Computed values

HSE06@PBE gives ZrHfO4 (space group P2/c) a computed energy gap of 6.0 eV. WC predicts that PbSnO3 (space group Amm2) has a computed energy gap of 0.7 eV. As measured, PbSnO3 (Fd-3m) has a band gap of 2.8 eV (powder, UV-vis diffuse reflectance). PBEsol gives MnS2 (space group No. 227) a density of electronic states g(E) within roughly 0.4 eV on either side of the Fermi level of 0.381 states/eV per atom, a degree of spin polarisation around EF of -9.92 % and a largest on-site spin moment of 2.732 μ_B. Experiment gives MnS2 (Pa-3) an ordered moment of 5 μB (for Mn, 4.2 K). GFN1-xTB (tight binding) predicts that TiMo3S8 (space group No. 187) (ε_biax = -3% in the (0001) plane, all other strains zero) (remark: doubtful: it relaxed to a cell whose proportions differ from the given one's by over 8%) has a computed Eg^dir of 0.622 eV.